Calculations on InCuAg2 (#123) (16 GPa) with AM05 yield a volume per atom of 14.9 A^3/atom.

With PBE0, we obtain for PbYSbI2 (#187) a theoretical band-gap energy of 1.62 eV.

With PET-OMAD-S (machine-learned potential), we obtain for GaIn2P3 (#156) a volume per atom of 23.6 A^3/atom.

With revTPSS, we obtain for SnPbSeTe (#123) ((001) biaxial strain, ε = -3%) a strain energy per atom of 25.35 meV atom⁻¹ and a direction-averaged in-plane stress σ_ip (positive for tension) of -4.812 GPa.

With rev-vdW-DF2, we obtain for ordered SnS0.6Se1.4 (#156) a formation energy from the elements of -0.38 eV/atom.

Calculations on BiSbO2Te2 (#65) (4.5 GPa) with PBE+D4 yield a theoretical band-gap energy of 0.00 eV.

With DFT-HSE06, we obtain for WNBr (#187) a theoretical band-gap energy of 0.00 eV.

With PET-MAD-S 1.6 (machine-learned potential), we obtain for Mg4GaSb (R-3m) (remark: without LO-TO splitting) a highest phonon wavenumber at q = 0 (without LO–TO splitting) of 267 cm⁻¹.

Calculations on ZrTiO4 (Pmmm) (+2% uniaxial strain along [001]) with DFT-PBE yield a theoretical band-gap energy of 1.81 eV. Measurements on unstrained ZrTiO4 (alloy, Pbcn) find a band gap of 3.65 eV (diffuse reflectance at room temperature).

With DFT-PBEsol, we obtain for Ca5OSe4 (#139) a volume per atom of 23.3 A^3/atom.

Calculations on Ga2MoSc (#25) ((001) biaxial strain, ε = +2%) with DFT-PBEsol yield a volume per atom of 17.1 A^3/atom.

With vdW-DF, we obtain for PtTaSe4 (#10) a volume per atom of 25.5 A^3/atom.